{"formula": "L10 NiFe", "sg": "P4/mmm, #123", "case": "(110) facet, 5.3 Å thick film", "xc": "PBE", "average nearest-neighbor distance [angstrom]": 2.485, "height difference between the highest and lowest nuclei in the film [angstrom]": 3.521, "smallest interatomic separation [angstrom]": 2.475}
{"formula": "orthorhombic La2OSe2", "sg": "Pnma, #62", "xc": "PBEsol", "cell volume per atom [Å³ per atom]": 24.5}
{"formula": "trigonal InGaAlP3", "sg": "P3m1, #156", "case": "(11-20) facet, 8.0 Å thick film", "xc": "WC", "remark": "doubtful: it includes the strain energy of another functional's geometry", "surface energy γ [J/m²]": 0.78}
{"formula": "monoclinic TiPtSe4", "sg": "C2/m, #12", "xc": "PBE+D3(BJ)", "mean separation ⟨d⟩ between platinum and its 6 closest neighbors [angstrom]": 2.539, "mean separation ⟨d⟩ between titanium and its 6 closest neighbors [angstrom]": 2.555}
{"formula": "monoclinic ordered Hf0.75Zr0.25S0.25Se1.75", "sg": "Cm, #8", "case": "sheet, layer number N = 1", "xc": "PET-MAD-S 1.6+D3(BJ) (machine-learned potential)", "formation energy per atom [eV per atom]": -1.51}
{"formula": "monoclinic Cd12Se9TeS2", "sg": "Cm, #8", "xc": "PBEsol", "Cd4Se3Te–Cd4Se3S mixing energy (Cm endmembers as reference) [meV atom⁻¹]": -2.975}
{"formula": "rhombohedral ordered In0.5Al1.5O3", "sg": "R3, #146", "case": "substitutional Zr on the Al site (ZrAl) (site 1 of 3), 1/12 substitution", "xc": "r2SCAN", "remark": "doubtful", "cell spin magnetic moment [μ_B]": 0.253, "largest atomic spin magnetic moment [μ_B]": 0.025}
{"formula": "trigonal Cd3SeTe2", "sg": "P3m1, #156", "case": "(11-20) facet, 4.5 Å thick film", "xc": "PW91", "electron affinity (EA) [eV]": 3.43}
{"formula": "trigonal YInN2", "sg": "P3m1, #156", "xc": "PBEsol", "cell volume per atom [Å³ per atom]": 16.5}
{"formula": "triclinic ordered Ga0.8Al0.2P0.2As0.8", "sg": "P1, #1", "case": "neutral missing As atom (VAs) (site 3 of 4), vs. pure elements, 30 atoms/cell", "xc": "r2SCAN", "remark": "doubtful: it includes the strain energy of another functional's geometry", "formation energy [eV]": 3.77}
{"formula": "trigonal WVS3Se", "sg": "P3m1, #156", "case": "substitutional Bi on the vanadium site (Bi_{V}), 1/4 substitution", "xc": "PBE+D3(BJ)", "DOS near EF (about ±0.4 eV) [states/eV per atom]": 0.352, "spin polarisation near the Fermi level [%]": 7.23, "cell spin magnetic moment [μ_B]": 1.853, "largest atomic spin magnetic moment [μ_B]": 0.533}
{"formula": "trigonal ordered HfS0.5Se0.75Te0.75", "sg": "P3m1, #156", "xc": "PBE+D3(BJ)", "DOS near EF (about ±0.4 eV) [states/eV per atom]": 0.200}
{"formula": "monoclinic ordered Hf0.5Zr0.5SSe", "sg": "Cm, #8", "case": "sheet, 2-layer-thick film", "xc": "optB88-vdW", "calculated direct gap Eg,dir [eV]": 0.717}
{"formula": "SrAg2", "case": "(110) film, ≈8 Å thick, Ag → Al substitution at the outermost Ag sites", "xc": "r2SCAN", "remark": "doubtful", "DOS near EF (about ±0.2 eV) [states/eV per atom]": 0.538}
{"formula": "orthorhombic ordered Ge0.5Si0.5O2", "sg": "Cmmm, #65", "case": "neutral missing Si atom (VSi), calculated in a cell of 24 atoms", "xc": "PBEsol", "remark": "doubtful: the moment doesn't fit the electron count, so bands are partly filled on this k-mesh", "cell spin magnetic moment [μ_B]": 3.656, "largest atomic spin magnetic moment [μ_B]": 0.307}
{"formula": "rhombohedral Ta3Nb3HgSn", "sg": "R3, #146", "xc": "LAK", "DOS near EF (about ±0.4 eV) [states/eV per atom]": 1.066}
{"formula": "monoclinic SnPbSTe", "sg": "Cm, #8", "case": "(010) facet, 4.4 Å thick film", "xc": "PBE", "average nearest-neighbor distance [angstrom]": 2.741, "height difference between the highest and lowest nuclei in the film [angstrom]": 2.128, "smallest interatomic separation [angstrom]": 2.612}
{"formula": "tetragonal ordered Zr0.5Hf0.5O2", "sg": "I-4m2, #119", "xc": "SCAN", "calculated direct gap Eg,dir [eV]": 4.775}
{"formula": "monoclinic HfSnGe3SiN8", "sg": "Pm, #6", "xc": "HSE06", "remark": "doubtful: it includes the strain energy of another functional's geometry", "Sn2Ge3SiN8–Hf2Ge3SiN8 mixing energy (Pm endmembers as reference) [meV atom⁻¹]": 3.114}
{"formula": "orthorhombic Co3Fe2Ni", "sg": "Pmm2, #25", "xc": "PBEsol", "total magnetic moment per atom [μB per atom]": 1.74}
{"formula": "cassiterite (stannic oxide)", "case": "(100) facet, 7.2 Å thick film", "xc": "PBEsol", "valence band maximum below the vacuum level [eV]": 8.00, "experiment": "SnO2 (rutile, P42/mnm): ionisation energy = 8.5 eV"}
{"formula": "rhombohedral ordered Sn0.25Si0.75", "sg": "R3m, #160", "case": "substitutional P on the Si site (PSi) (next to 4 Si), 1/21 substitution", "xc": "HSE06", "remark": "doubtful", "cell spin magnetic moment [μ_B]": 1}
{"formula": "monoclinic ordered In0.25Ga0.375Al0.375N", "sg": "Pm, #6", "xc": "HSE06@PBE", "calculated E_gap [eV]": 2.64}
{"formula": "monoclinic LaLuF6", "sg": "P2/m, #10", "case": "substitutional Hf on the La site (HfLa), 1/4 substitution", "xc": "PBE", "remark": "doubtful: it includes the strain energy of another functional's geometry", "ΔE_sub [eV]": 3.77}